First-principles data

compound; symmetry; system; method; remark; result; measured
AuCu3S2; #155; uniaxially strained by +1.5% along [0001]; r2SCAN; -; strain averaged over the two transverse directions -0.295 %; -
GaNb8; #139; -; r2SCAN+SOC; -; enthalpy of formation -0.09 eV atom⁻¹; -
Co4NiRu; #12; -; PBEsol; -; average Ni-site bond length (12 nearest neighbors) 2.519 Å; -
CoAuSn; I4/mmm; at 3 GPa; r2SCAN; -; "cell parameter a 4.023 Å; unit-cell parameter c 12.38 Å; ρ 12.42 g/cm^3; average nearest-neighbor distance 2.644 Å; minimum distance from Au to its nearest neighbors 2.637 Å; maximum distance from Au to its first-shell neighbors 2.845 Å"; -
TaNb5C3Te6; Cm; on the lattice of TaNb5C3Se6; HSE03; -; calculated Eg 0.00 eV; -
In4SbSe3; #139; -; PET-OMAD-S (machine-learned potential); -; enthalpy of formation -0.36 eV atom⁻¹; -
InVO4 (indium vanadate); #88; sheared by +4.5% between the [100] and [001] axes; rMS-RPBEl; -; electron band mass 1.07 mₑ; -
PtMo3B4; #47; -; r2SCAN; doubtful: two programs disagree under PBEsol; "k (589 nm) 3.823; k (193 nm) 2.288"; -
Ag3AsO4 (silver arsenate); #218; ε_biax = -3% in the (001) plane, all other strains zero; PBEsol; -; "N(E) within ~0.4 eV of EF 0.305 states/eV per atom; ΔE vs. the undeformed cell 18.07 meV atom⁻¹; average of the two in-plane principal stresses (tension taken as positive) -6.967 GPa"; -
ordered HfPtS1.5Se2.5; #156; uniaxially strained by -1% along [1-100]; r2SCAN+D3(BJ); -; V/N 22.3 Å³/atom; -
ordered NbW0.5Mo0.5Co4; #156; -; r2SCAN; -; "Poisson's ratio (Hill) 0.306; vL (polycrystal) 6.386 km s⁻¹; polycrystalline shear wave velocity 3.374 km s⁻¹; ΘD (elastic) 489.8 K"; -
carbon tetrafluoride phase II; -; under 2 GPa; LDA; -; V/N 10.1 Å³/atom; CF4 (C2/c) at ambient pressure: volume = 13.28 Å³/atom (diffraction)
1T-NbS2; P-3m1; -; r2SCAN+D3(BJ); -; "N(E) within ~0.2 eV of EF 0.606 states/eV per atom; ⟨vF⟩ 4.475 10⁵ m/s; polycrystalline shear modulus in the Voigt-Reuss-Hill approximation 33.34 GPa; modulus of elasticity (Hill average) 81.09 GPa; energy relative to the P63/mmc phase 21.21 meV atom⁻¹; Poisson's ratio (Hill) 0.216"; -
Zn3BeTeS3; #160; -; PBEsol; -; median optical transition energy 5.687 eV; -
ZrSrTeO6; #149; -; DD-r2SCANH; -; "strong optical absorption onset E_onset at 10 μm⁻¹ 7.043 eV; reflectance (589 nm) 7.441 %; refractive index at 589 nm 1.750; k (589 nm) 0.000; refractive index at 193 nm 2.050; k (193 nm) 0.009"; -
Mo3Ni2O8; #186; ε_biax = +2% in the (0001) plane, all other strains zero; r2SCAN; doubtful: this method may have relaxed the cell to another structure than the given one; "N(E) within ~0.4 eV of EF 0.288 states/eV per atom; spin polarization P close to the Fermi level -58.93 %; maximum local spin moment 1.655 μ_B; ΔE vs. the undeformed cell 12.82 meV atom⁻¹; average of the two in-plane principal stresses (tension taken as positive) 9.150 GPa"; unstrained Mo3Ni2O8 (hexagonal, polar honeycomb M2Mo3O8 type, P63mc): ordered moment = 1.1 μB (single crystal, for Ni, 2 K, single-crystal neutron diffraction)